Computed values

Experimentally, NiO (Fm-3m) has a formation enthalpy of -244 kJ/mol (298 K). At the DFT (r2SCAN) level, bunsenite (nickelous oxide) shows a ΔHf of -1.19 eV atom⁻¹. At the r²SCANh level, CsNbB₂O₆ (space group Pmn2₁) shows a calculated energy gap of 4.72 eV. Experimentally, PbWO4 (I41/a) has a bulk modulus of 64 GPa (scheelite, 298 K, isothermal, K' fixed at 4, high-pressure X-ray diffraction). At the DFT-PBE level, scheelite-type PbWO4 (space group I41/a) shows a compression modulus of 65 GPa. In the lab, TlSe (I4/mcm) shows a volume of 28.02 Å³/atom (diffraction). According to PET-OMat (a learned potential that was trained on PBE), at its own relaxed structure and not DFT's, tetragonal TlSe (space group I4/mcm) has a V/N of 30.4 Å^3/atom. At the HSE06+D3 level, spinel ZnGa2O4 (space group Fd-3m) shows an elastic modulus C33 of 281 GPa, an elastic modulus C44 of 122 GPa and an elastic modulus C66 of 122 GPa. According to DFT (r2SCAN), Bi₁₂SiO₂₀ (bismuth silicon oxide) (space group I23) has a ΔHf of -1.47 eV atom⁻¹. Experimentally, LiF (Fm-3m) has a zone-centre LO phonon of 662 cm⁻¹ (cubic). According to HSE06+D3, rock-salt lithium fluoride has a highest vibrational frequency at Γ including longitudinal-transverse optical splitting of 682 cm-1 and a LO phonon frequency at Γ of 682 cm-1. Measurements on Cd12Ge17B8O58 (P-4) find a = 14.928, c = 4.697 Å (293 K, diffraction). According to revPBE+D3, Cd12Ge17B8O58 (space group P-4) has a lattice parameter a of 15.069 Å and a lattice parameter c of 4.739 Å. As measured, MnSn2 (I4/mcm) has a formation enthalpy of -27.4 kJ/mol (tetragonal, 298 K). According to DFT (r2SCAN), MnSn₂ (manganese distannide) (space group I4/mcm) has a ΔHf of 0.01 eV atom⁻¹. At the DFT (r2SCAN) level, half-Heusler HfCoSb (space group F4̄3m) shows a cohesive energy E_coh of 5.24 eV atom⁻¹. At the DFT (r2SCAN) level, HfAg (space group P4/nmm) shows a lattice parameter a of 3.420 Å and a lattice parameter c of 6.577 Å. At the MS2 level, AgAuTe4 (space group P2/c) shows an elastic modulus C33 of 88.2 GPa, an elastic modulus C44 of 18.2 GPa and an elastic modulus C66 of 32.8 GPa.